Al3As2Sb [No. 119] by PBE+D3(BJ) => elastic stiffness c13 49.92 GPa, elastic stiffness c33 96.61 GPa, elastic stiffness c44 45.91 GPa, isotropic Poisson ratio (VRH) 0.271, empirically predicted hardness H_V 5.397 GPa, polycrystalline longitudinal sound velocity 5.370 km s⁻¹
Al3P2As [No. 156] by DFT-LDA => elastic stiffness c13 42.88 GPa, elastic stiffness c33 165.4 GPa, elastic stiffness c44 41.38 GPa, isotropic Poisson ratio (VRH) 0.263, empirically predicted hardness H_V 7.101 GPa, polycrystalline longitudinal sound velocity 7.098 km s⁻¹
TiSi4C5 [No. 119] by GFN1-xTB (tight binding) => elastic stiffness c13 135.0 GPa, elastic stiffness c33 269.5 GPa, elastic stiffness c44 93.33 GPa, isotropic Poisson ratio (VRH) 0.289, polycrystalline longitudinal sound velocity 9.818 km s⁻¹, S-wave velocity of the polycrystalline material 5.349 km s⁻¹
CaZn5O6 [No. 146] by DFT (PBEsol) => elastic stiffness c13 96.60 GPa, elastic stiffness c33 149.4 GPa, elastic stiffness c44 35.71 GPa, isotropic Poisson ratio (VRH) 0.375, polycrystalline longitudinal sound velocity 5.757 km s⁻¹, S-wave velocity of the polycrystalline material 2.578 km s⁻¹
InAlO3 [R-3c] by DFT (PBEsol) => elastic stiffness c13 94.02 GPa, elastic stiffness c33 302.0 GPa, elastic stiffness c44 91.85 GPa, isotropic Poisson ratio (VRH) 0.332, polycrystalline longitudinal sound velocity 6.808 km s⁻¹, S-wave velocity of the polycrystalline material 3.413 km s⁻¹
HfMoN2 [No. 187] by DFT (PBE) => elastic stiffness c13 157.6 GPa, elastic stiffness c33 615.7 GPa, elastic stiffness c44 175.0 GPa, isotropic Poisson ratio (VRH) 0.240, polycrystalline longitudinal sound velocity 6.830 km s⁻¹, S-wave velocity of the polycrystalline material 3.994 km s⁻¹
Y2ScAlO6 [R-3] by DFT (PBEsol) => elastic stiffness c13 60.50 GPa, elastic stiffness c33 243.4 GPa, elastic stiffness c44 61.14 GPa, isotropic Poisson ratio (VRH) 0.281, polycrystalline longitudinal sound velocity 7.161 km s⁻¹, S-wave velocity of the polycrystalline material 3.955 km s⁻¹
TlInSSe [R3m] by DFT (PBE) => elastic stiffness c13 27.94 GPa, elastic stiffness c33 67.06 GPa, elastic stiffness c44 21.70 GPa, isotropic Poisson ratio (VRH) 0.290, polycrystalline longitudinal sound velocity 3.257 km s⁻¹, S-wave velocity of the polycrystalline material 1.772 km s⁻¹
SrAl2HfO6 [No. 123] by r2SCAN+rVV10 => elastic stiffness c13 119.8 GPa, elastic stiffness c33 408.0 GPa, elastic stiffness c44 162.2 GPa, isotropic Poisson ratio (VRH) 0.221, polycrystalline longitudinal sound velocity 7.769 km s⁻¹, S-wave velocity of the polycrystalline material 4.651 km s⁻¹
NbTaC2 [No. 123], in the unit cell of ZrTaC2 by r2SCAN meta-GGA => elastic stiffness c13 108.1 GPa, elastic stiffness c33 522.0 GPa, elastic stiffness c44 168.8 GPa, isotropic Poisson ratio (VRH) 0.192, polycrystalline longitudinal sound velocity 6.891 km s⁻¹, S-wave velocity of the polycrystalline material 4.256 km s⁻¹
TiZrN2 [No. 123] by DFT (PBEsol) => elastic stiffness c13 116.9 GPa, elastic stiffness c33 609.2 GPa, elastic stiffness c44 140.7 GPa, isotropic Poisson ratio (VRH) 0.236, polycrystalline longitudinal sound velocity 8.888 km s⁻¹, S-wave velocity of the polycrystalline material 5.223 km s⁻¹
NbSiC2 [No. 115] by DFT (PBE) => elastic stiffness c13 141.2 GPa, elastic stiffness c33 300.4 GPa, elastic stiffness c44 59.39 GPa, isotropic Poisson ratio (VRH) 0.383, polycrystalline longitudinal sound velocity 7.176 km s⁻¹, S-wave velocity of the polycrystalline material 3.123 km s⁻¹
MgCdZn2Te4 [No. 115] by DFT (PBE) => elastic stiffness c13 31.31 GPa, elastic stiffness c33 54.22 GPa, elastic stiffness c44 21.80 GPa, isotropic Poisson ratio (VRH) 0.311, polycrystalline longitudinal sound velocity 3.485 km s⁻¹, S-wave velocity of the polycrystalline material 1.825 km s⁻¹
Mn6ZnGeC2 [No. 123] by DFT (PBEsol) => elastic stiffness c13 86.96 GPa, elastic stiffness c33 347.2 GPa, elastic stiffness c44 68.91 GPa, highest spin moment of any atom 2.116 μB
Na3Cl2I [P-3m1] by DFT-LDA => elastic stiffness c13 19.98 GPa, elastic stiffness c33 39.60 GPa, elastic stiffness c44 18.95 GPa
CuO (cupric oxide) [No. 131] by RPBE => elastic stiffness c13 104.1 GPa, elastic stiffness c33 306.9 GPa, elastic stiffness c44 9.62 GPa, isotropic Poisson ratio (VRH) 0.423, polycrystalline longitudinal sound velocity 5.291 km s⁻¹, S-wave velocity of the polycrystalline material 1.933 km s⁻¹; vs experiment: CuO (C2/c): Poisson's ratio 0.31 (polycrystal, measured elastic data extrapolated to full density)